{"formula": "Ge2SSe", "sg": "Pmn21", "xc": "r2SCAN+rVV10", "V/N [Å^3/atom]": 22.5}
{"formula": "Cd3S2Se", "sg": "R3", "xc": "PET-MAD-S 1.6+D3(BJ) (machine-learned potential)", "V/N [Å^3/atom]": 26.0}
{"formula": "YSc2GaN4", "sg": "P4mm", "xc": "PBE", "V/N [Å^3/atom]": 12.2}
{"formula": "Bi2Se", "sg": "P-3m1", "case": "biaxially strained by +3% in the (10-10) plane", "xc": "r2SCAN", "V/N [Å^3/atom]": 32.8}
{"formula": "sodium sulphide", "sg": "Pnma", "xc": "PET-OMAD-S (machine-learned potential)", "V/N [Å^3/atom]": 21.1, "lab value": "Na2S (Fm-3m): volume 23.39 Å³/atom (diffraction)"}
{"formula": "CdZn4SSe4", "sg": "R3m", "xc": "Stillinger-Weber (force field)", "V/N [Å^3/atom]": 23.1}
{"formula": "copper gallium disulfide", "sg": "P3m1", "case": "biaxially strained by -3% in the (0001) plane", "xc": "PBEsol", "V/N [Å^3/atom]": 17.7, "lab value": "unstrained CuGaS2 (I-42d): volume 18.72 Å³/atom (diffraction)"}
{"formula": "CaScNH2", "sg": "P-6m2", "xc": "rev-vdW-DF2", "V/N [Å^3/atom]": 18.5}
{"formula": "Ir3CuAl12", "sg": "Pmm2", "case": "at 5 GPa", "xc": "PET-OMat-S (machine-learned potential)", "V/N [Å^3/atom]": 15.1}
{"formula": "Mn3Ga", "sg": "P21/m", "case": "biaxially strained by +0.5% in the (010) plane", "xc": "SevenNet-l3i5 (machine-learned potential)", "remark": "doubtful", "V/N [Å^3/atom]": 12.1}
{"formula": "half-Heusler NiMnSb", "sg": "F-43m", "case": "at 10 GPa", "xc": "PBE", "V/N [Å^3/atom]": 16.2, "lab value": "NiMnSb (F-43m) at ambient pressure: volume 17.35 Å³/atom (diffraction)"}
{"formula": "Nb3WSi8", "sg": "Immm", "xc": "PBE", "V/N [Å^3/atom]": 14.5}
{"formula": "MgZnSi2N4", "sg": "Pc", "xc": "PET-MAD-S 1.6 (machine-learned potential)", "V/N [Å^3/atom]": 10.5}
{"formula": "CuInW2O8", "sg": "C2/c", "xc": "PBEsol", "V/N [Å^3/atom]": 11.5, "lab value": "volume 11.68 Å³/atom (diffraction)"}
{"formula": "HfZr3O8", "sg": "Amm2", "xc": "SevenNet-l3i5 (machine-learned potential)", "V/N [Å^3/atom]": 11.6}
{"formula": "Cs2TlBiBr6", "sg": "Fm-3m", "xc": "PBE", "V/N [Å^3/atom]": 44.2}
{"formula": "SnPBr", "sg": "P3m1", "xc": "rVV10", "V/N [Å^3/atom]": 27.6}
{"formula": "SnTeO4", "sg": "Cmmm", "xc": "MACE-MPA-0+D3(BJ) (machine-learned potential)", "V/N [Å^3/atom]": 13.6}
{"formula": "YPtBi", "sg": "F-43m", "case": "+0.8% uniaxial strain along [001]", "xc": "PW91", "V/N [Å^3/atom]": 25.7}
{"formula": "Hg2SeTe", "sg": "P3m1", "xc": "r2SCAN", "V/N [Å^3/atom]": 32.7}
{"formula": "cobalt triantimonide", "sg": "Im-3", "xc": "SCAN", "V/N [Å^3/atom]": 22.8, "lab value": "volume 23.69 Å³/atom (diffraction)"}
{"formula": "NbWAs2P2", "sg": "Cm", "xc": "PET-OMat-S (machine-learned potential)", "V/N [Å^3/atom]": 16.9}
{"formula": "Sn3Ge2Si", "sg": "Cm", "case": "uniaxial [100] strain of -1.2%", "xc": "GFN1-xTB (tight binding)", "V/N [Å^3/atom]": 27.7}
{"formula": "KScTi2O6", "sg": "I-42m", "xc": "SevenNet-0 (machine-learned potential)", "V/N [Å^3/atom]": 11.3}